{"formula": "antimony sulfochloride", "sg": "#160", "xc": "r2SCAN+rVV10", "formation energy [eV/atom]": -0.6}
{"formula": "delafossite RhAgO2", "sg": "#166", "xc": "HSE06", "calculated VBM–CBM gap [eV]": 2.1, "experiment": "optical gap = 1.7 eV (the onset of absorption, at an unstated temperature, by diffuse reflectance, on a powder in KBr)"}
{"formula": "(1-12) ReMo5CuCa17O36 surface", "sg": "#1", "xc": "r2SCAN", "surface formation energy [J/m^2]": 1.0}
{"formula": "AlNa4Se3", "sg": "#12", "case": "neutral vacant Se site (Vac_Se)", "xc": "r2SCAN+rVV10", "change in total cell magnetization due to one vacancy [Bohr magnetons]": 0.00}